Simulation summary

DFT (r2SCAN) predicts that ringwoodite (Mg2SiO4) (-3.6% (001) biaxial strain) has a static relative permittivity of 7.3. As measured, unstrained Mg2SiO4 (forsterite, orthorhombic, Pnma) has a static permittivity of 6.2.

DFT (PBEsol) gives Ba3P2O8 (R-3m) a static relative permittivity of 16.1.

DFT (PBEsol) gives Y2CF2 (P-3m1) (remark: doubtful) a static relative permittivity of 28.4.

DFT (r2SCAN) predicts that SnAlKO4 (I-4) has a static relative permittivity of 6.1.

DFT (r2SCAN) gives CsHS (P21/m) (+0.5% biaxial strain in the (010) plane) a static relative permittivity of 6.5.

DFT (PBEsol) gives CdZnSr2O2Te2 (Cm) a static relative permittivity of 12.6.

DFT (PBEsol) predicts that Ba4PI4Br (C2/m) has a static relative permittivity of 9.4.

DFT (r2SCAN) predicts that Au2KCs3AsP (Pm) (+1% (001) biaxial strain) (remark: doubtful) has a static relative permittivity of 14.1.

DFT (r2SCAN) gives Al2O3 (Pnma) a static relative permittivity of 6.4. As measured, Al2O3 (phase not stated) has a static permittivity of 10 (approximate).

DFT (PBEsol) predicts that Pt2Na3KH4 (P-4m2) (remark: doubtful) has a static relative permittivity of 8.9.

DFT (PBEsol) predicts that SnGeSiO6 (P312) has a static relative permittivity of 12.5.

DFT (PBEsol) predicts that BiInRb2I6 (R-3) (lattice parameters set to Cs2InBiI6 values) (remark: doubtful) has a static relative permittivity of 19.0.

DFT (r2SCAN) gives Ti2Ge5C7 (R3m) (-2.4% biaxial strain in the (0001) plane) a static relative permittivity of 15.0.

DFT (PBEsol) predicts that ZrHf3Ba4O12 (P4/mmm) has a static relative permittivity of 57.2.

DFT (PBEsol) predicts that Sr2TeH2 (I4/mmm) has a static relative permittivity of 12.9.

DFT (r2SCAN) predicts that RbHBrI (Pm) has a static relative permittivity of 5.6.

DFT (r2SCAN) predicts that Li3ClI2 (Imm2) (+1.5% biaxial strain in the (001) plane, other dimensions held) has a static relative permittivity of 5.3.

DFT (r2SCAN) gives monoclinic NbAlO4 ([010] axis strained by +3%, remaining dimensions unchanged) a static relative permittivity of 15.1. Experiment gives unstrained NbAlO4 (C2/m) a static permittivity of 12 (ceramic, microwave frequency).

DFT (PBEsol) predicts that Ca3MgO4 (Cmmm) (-1.6% uniaxial strain along [001]) has a static relative permittivity of 18.1. Measurements on Ca3MgO4 (alloy, Fm-3m) find a static permittivity of 10 (film, 15 nm, capacitance-voltage).

DFT (r2SCAN) predicts that Na2AsPS4 (P1) (uniaxially strained by +2% along [001]) has a static relative permittivity of 7.4.

r2SCAN+D3(BJ) gives Au2Cs3Br (P4/mmm) a static relative permittivity of 7.6.

DFT (PBEsol) gives ordered In0.25Ga0.75P (P3m1) (-1.2% (10-10) biaxial strain) (remark: doubtful) a static relative permittivity of 12.5.

SOGGA gives SnCsCl2Br (Cm) (remark: doubtful) a static relative permittivity of 34.2.

DFT (PBEsol) predicts that orthorhombic InYO3 has a static relative permittivity of 37.4. In the lab, InYO3 (hexagonal, P63cm) shows a static permittivity of 10 (298 K, impedance analysis).

r2SCAN+D3(BJ)-ATM gives Sn2Mg2GeO8 (C2) a static relative permittivity of 9.2.

DFT (r2SCAN) gives TaLuO4 (I4_1/a) a static relative permittivity of 22.0. In the lab, TaLuO4 (M'-type fergusonite, P2/a, P2/c) shows a static permittivity of 16.2 (ceramic, 300 K, infrared reflectivity fit).

DFT (PBEsol) gives Nb2LuLaO8 (I-4) a static relative permittivity of 21.2.

DFT (r2SCAN) predicts that K3LuBrCl5 (P1) has a static relative permittivity of 6.2.

DFT (r2SCAN) gives Ag2BeI4 (I-42m) a static relative permittivity of 6.2.

DFT (r2SCAN) predicts that ordered Mg0.8Zn0.2Te (R3m) has a static relative permittivity of 8.0.

DFT (PBEsol) gives orthorhombic LaScO3 (Pnma) (+0.8% biaxial strain in the (001) plane) a static relative permittivity of 32.1. Measurements on unstrained LaScO3 (Pnma) find a static permittivity of 30 (298 K).

r2SCAN+D4 predicts that InAsS4 (I-4) has a static relative permittivity of 8.9.